First-principles data

At the r²SCAN+SOC level, neutral Bi on the As site in Ga4AsBi3 (No. 215) (32 atoms per supercell) shows a density of states within about 0.4 eV of the Fermi energy of 0.089 states/eV per atom.
At the optB88-vdW level, Ta substituting for Zr (next to 3 C) in Zr3AlCN (P-3m1) (1 in 18) shows a density of states within about 0.4 eV of the Fermi energy of 0.389 states/eV per atom.
At the HSE06 level, a thin film exposing the (001) face of Pt6Ni2Al (thickness ≈ 8 Å, indices referred to the ordered cell, Ir substituted for the outermost Pt) shows a calculated bandgap of 0.00 eV.
As measured, CdTe (F-43m) has an electron affinity of 4.5 eV (300 K). According to GGA-PBEsol, the (010) surface of CdTe (Pnma) (9.5 Å film) has an E_vac − E_CBM of 3.81 eV.
According to PET-OMat-S (machine-learned potential), MnAg8 (No. 139) has an enthalpy of formation of 0.06 eV per atom.
At the HSE06 level, a neutral vacant F site (site 1 of 4) in barium tetrafluoridobromate(III) (BaBr2F8) (No. 82) (supercell size: 44 atoms, reference: pure elements) (remark: doubtful: it includes the strain energy of another functional's geometry) shows an energy of formation of 2.12 eV.
At the GFN1-xTB (tight binding) level, neutral Ge on the Si site (site 1 of 6) in SnSi3C2Ge2 (No. 156) (48 atoms per supercell) shows a density of states within about 0.4 eV of the Fermi energy of 0.097 states/eV per atom.
According to r²SCAN+rVV10, BaNi3Zn2 (No. 191) has a density of states within about 0.4 eV of the Fermi energy of 0.476 states/eV per atom.
At the HISS level, a (11-20)-oriented Hf4BiAsP2 surface (No. 187) (7.5 Å thin film) shows a density of states within about 0.2 eV of the Fermi energy of 0.389 states/eV per atom.
At the rev-vdW-DF2 level, a Fe substitutional on Pt (next to 3 Ca, 3 In, 1 La and 4 Pt) in CaLaPt4In2 (No. 187) (1-in-16 replacement) (remark: doubtful) shows a total spin moment per cell of 1.926 Bohr magnetons.
When LaScO3 (Pnma) is measured, the volume is 13.31 Å³/atom (diffraction). According to MACE-MPA-0 (machine-learned potential), orthorhombic lanthanum scandium oxide has a V/N of 13.5 Å3/atom.
At the r²SCAN level, Co2Ni3Al5 (No. 12) shows a density of states within about 0.4 eV of the Fermi energy of 0.567 states/eV per atom.
At the r²SCAN level, a neutral Sc vacancy (next to 1 As and 5 Te) in Sc3AsTe3 (P21/m) (28-atom cell, from the pure elements) shows an energy of formation of 5.51 eV.
According to r²SCAN, a Se substitutional on I in Cs2LiCrI6 (No. 164) (1-in-18 replacement) (remark: doubtful) has an a-axis length of 8.168 angstrom, a lattice constant c of 6.958 angstrom, an average distance from the impurity site to the 2 nearest atoms of 2.525 angstrom and a change in cell volume per atom of -0.768 %.
According to r²SCAN, a neutral Se-on-Tl antisite (8-fold site) in Tl2SiSe3 (P-1) (36-atom cell, from the pure elements) has an energy of formation of 2.08 eV.
At the HSE06 level, PdAl3 (No. 62) (remark: doubtful: it includes the strain energy of another functional's geometry) shows an enthalpy of formation of -0.58 eV per atom.
According to GGA-PBEsol, a (010)-oriented MgVO3 surface (No. 63) (10.1 Å thin film) has an ionization potential (IP) of 4.45 eV.
At the GGA-PBEsol level, a Ni substitutional on W (6-fold site) in W2As3 (No. 12) (1-in-12 replacement) shows a substitutional energy of 0.55 eV.
At the HSE06 level, a neutral Pt vacancy (next to 1 Pt and 4 Sb) in BaPt2Sb2 (C2/m) (40-atom cell, from the pure elements) (remark: doubtful: it includes the strain energy of another functional's geometry) shows an energy of formation of 0.80 eV.
According to GGA-PBEsol, the (110) surface of Ti6C5 (C2/m) (4.4 Å film) has a work function φ of 2.84 eV.
According to r²SCAN+SOC, a (001)-oriented RuPt2 surface (No. 139) (11.7 Å thin film) has a work function φ of 5.48 eV.
At the r²SCAN level, the (10-10) surface of Ba2Ag6In (P-3m1) (10.9 Å film) shows a work function φ of 2.29 eV.
According to r²SCAN, neutral Au on the Te site in LiLa2AuO2Te2 (No. 115) (supercell size: 32 atoms, reference: pure elements) has an energy of formation of 2.17 eV.
According to r²SCAN+SOC, the (001) surface of Sr2Pb (Pnma) (20.2 Å film) (remark: doubtful: it includes the strain energy of another functional's geometry) has a surface energy per unit area of 0.53 J/m².